MgCdFeF6 (space group C2/c); PBE+U; total magnetic moment per atom 0.44 μB/atom
Mn3O4 (space group Fd-3m), at 8 GPa; r2SCAN+rVV10 (remark: doubtful); density of states N(E) averaged over approximately EF ± 0.4 eV 0.693 states/eV per atom; spin polarisation of the electronic states near the Fermi level -1.43 %
La2NiZnS6 (space group R-3), at 2 GPa; PBE; (V − V0)/V0 -2.437 %
BaSrPbZrO6 (space group F-43m); PBEsol; V/N 14.9 Å³ per atom
InAuS3 (space group C2/c), +2.4% biaxial strain in the (100) plane; HSE06@PBE; theoretical Eg 1.28 eV
Sb10Te3 (space group R-3m); PBE+D3(BJ); heat of formation -0.05 eV/atom
monoclinic KO3Cl, +2.25% shear strain between [100] and [010]; RPBE (remark: without LO-TO splitting); maximum zone-center phonon frequency (no LO-TO splitting) 929 cm⁻¹ [expt.: unstrained KO3Cl (P21/m): highest zone-centre phonon = 982 cm⁻¹ (Raman)]
zinc-blende ZnS (space group F-43m), +2% biaxial strain in the (111) plane; GW (G0W0@LDA); theoretical Eg^dir 2.911 eV [expt.: unstrained ZnS (β, F-43m): band gap = 3.6 eV (0 K)]
IrNi3Ge2Si2 (space group Pm), +3% biaxial strain in the (001) plane; PBEsol; density of states N(E) averaged over approximately EF ± 0.2 eV 0.318 states/eV per atom; strain energy 18.08 meV per atom; average in-plane stress (tensile positive) 7.081 GPa
galena (PbS) (space group Fm-3m), at 3 GPa; PBE; theoretical Eg 0.26 eV [expt.: PbS (Fm-3m) at ambient pressure: band gap = 0.41 eV (bulk)]
Mo3ReS8 (space group Imm2), +2% biaxial strain in the (001) plane; PBE+D3(BJ) (remark: doubtful); density of states N(E) averaged over approximately EF ± 0.4 eV 0.258 states/eV per atom
SnO2 (space group P6_222), at 6 GPa; r2SCANh; theoretical Eg 3.06 eV [expt.: SnO2 (rutile, P42/mnm) at ambient pressure: band gap = 3.5 eV]
CaPb2 (space group P6_3/mmc); PBE; density of states N(E) averaged over approximately EF ± 0.4 eV 0.448 states/eV per atom; maximum zone-centre vibrational frequency of the computational cell 167.6 cm⁻¹
HfSSe (space group P3m1), +1% biaxial strain in the (0001) plane; r2SCAN; theoretical Eg^dir 1.897 eV
α-alane (AlH3), -2.25% biaxial strain in the (10-10) plane; PBEsol; lowest optical phonon frequency at Γ (imaginary shown as negative) 288.3 cm⁻¹; average high-frequency dielectric constant 5.176; directionally averaged long-wavelength refractive index 2.275
NbMoS4 (space group Pmma), at 2 GPa; rVV10; V/N 18.6 Å³ per atom